MoSiGe (#153) / LDA (remark: without LO-TO splitting) / highest Γ-point phonon frequency: 361 cm⁻¹
SrCu2SiSSe3 (#1) / PBEsol / atomic volume: 21.8 Å³ per atom
InGaAl2Sb3As (#8) / r2SCAN / bulk modulus K: 62 GPa
Sn2HfSiS2Se6 (#8) / r2SCAN+D3(BJ) / atomic volume: 24.5 Å³ per atom
ε-Mn4N, +0.5% uniaxial strain along [001] / PBEsol (remark: doubtful; without LO-TO splitting) / highest Γ-point phonon frequency: 656 cm⁻¹
B19 VPt (#51), +4.5% uniaxial strain along [001] / PBEsol / atomic volume: 14.1 Å³ per atom; vs lab value: unstrained VPt (P4/mmm): volume 14.08 Å³/atom (diffraction)
Au3Al2GaSe6 (#12) / r2SCAN / atomic volume: 23.2 Å³ per atom
Pb2OFBr (#67) / r2SCAN / highest phonon frequency at q = 0 for the cell used in the calculation: 441.7 cm⁻¹
anatase (TiO2), +1.6% uniaxial strain along [001] / WC / calculated band gap: 2.17 eV; vs lab value: unstrained TiO2 (anatase, I41/amd): band gap 3.2 eV (bulk)
Cu (R-3m) / r2SCAN+rVV10 / electronic density of states near the Fermi level (within about 0.2 eV): 0.292 states/eV per atom / mean magnitude of the group velocity on the Fermi surface: 10.56 10⁵ m/s / direction-averaged ωp: 8.927 eV / intraband plasma frequency ωp (E ∥ ab): 8.906 eV / Drude plasma energy ħω_p along the c axis: 8.967 eV / directionally averaged resistivity–mean free path product: 6.788 10⁻¹⁶ Ω m²; vs lab value: Cu (Fm-3m): plasma energy 9.3 eV (bulk, Drude parameter); Cu (phase not stated): plasma energy 8.8 eV (Drude, interband term separate), plasma energy 8.8 eV (Drude plasma energy)
SrAg4Hg (#187) / PET-OMat-S (machine-learned potential) / highest phonon frequency at q = 0 for the cell used in the calculation: 174.1 cm⁻¹
BaGeF (#166) / SevenNet-0 (machine-learned potential) (remark: without LO-TO splitting) / highest Γ-point phonon frequency: 221 cm⁻¹
CsIrS2 (#164) / HSE06 / lowest zone-center optical phonon frequency (negative if imaginary): 55.67 cm⁻¹
CdZn2SeS2 (#9) / LDA (remark: doubtful: it includes the strain energy of another functional's geometry) / mixing energy relative to CdZn2Se3 and CdZn2S3 in the Cc structure: 4.684 meV/atom
Y2Sc2Si2N (#139) / LDA / atomic volume: 18.6 Å³ per atom
cubic perovskite BaFeO3, +1.2% biaxial strain in the (111) plane / PBEsol / electronic density of states near the Fermi level (within about 0.2 eV): 0.230 states/eV per atom / DOS spin polarization near EF: -20.58 % / maximum spin magnetic moment on a single atom: 2.780 Bohr magnetons / strain energy per atom: 3.862 meV/atom / mean in-plane normal stress in the tension-positive convention: 4.233 GPa
ZrWGe2Si2 (C2/m) / r2SCAN / atomic volume: 15.9 Å³ per atom
NbIr2 (Cmcm) / PBEsol (remark: without LO-TO splitting) / highest Γ-point phonon frequency: 223 cm⁻¹
YCu2Al3 (#191) / HSE06 / electronic density of states near the Fermi level (within about 0.2 eV): 0.217 states/eV per atom / isotropic shear modulus μ (Hill approximation): 76.00 GPa / Young's modulus E in the Hill approximation: 182.2 GPa / elastic stiffness c11: 188.2 GPa / elastic stiffness c12: 46.45 GPa / elastic stiffness c13: 58.28 GPa
La2Ti2O7 (C2/m) / PBEsol / bulk modulus K: 94 GPa
GeS2 (#33) / DSH / calculated band gap: 4.11 eV; vs lab value: GeS2 (phase not stated): band gap 3.4 eV
CsLuSeTe (#160) / PBEsol / calculated band gap: 1.27 eV
Ti2Al (#63) / r2SCAN / atomic volume: 16.5 Å³ per atom
Zr5WC3 (#156) / r2SCAN+SOC / calculated band gap: 0.00 eV
L12 AuNi3 / EAM (force field) / atomic volume: 12.4 Å³ per atom
TiPdGe (#189), +3.6% biaxial strain in the (0001) plane, other dimensions held / r2SCAN (remark: without LO-TO splitting) / highest Γ-point phonon frequency: 222 cm⁻¹
NaDyS2 (#166) / LDA / magnetization M: 1.25 μB/atom
CrMoSi4C6 (#156) / r2SCAN (remark: without LO-TO splitting) / highest Γ-point phonon frequency: 813 cm⁻¹
NiGe (#129) / r2SCAN / lowest zone-center optical phonon frequency (negative if imaginary): 122.8 cm⁻¹
Na2InI3 (#71) / LDA / atomic volume: 33.9 Å³ per atom
chalcopyrite CuAlS2 (I-42d) / r2SCAN / lowest zone-center optical phonon frequency (negative if imaginary): 82.29 cm⁻¹ / average ε∞: 5.999 / long-wavelength index of refraction (isotropic average): 2.449 / birefringence (ne − no): -0.022; vs lab value: refractive index 2.4 (chalcopyrite)
HfNb2TaN4 (#156) / PBEsol / electronic density of states near the Fermi level (within about 0.2 eV): 0.188 states/eV per atom / isotropic shear modulus μ (Hill approximation): 202.3 GPa / Young's modulus E in the Hill approximation: 503.6 GPa / elastic stiffness c11: 614.8 GPa / elastic stiffness c12: 201.3 GPa / elastic stiffness c13: 169.1 GPa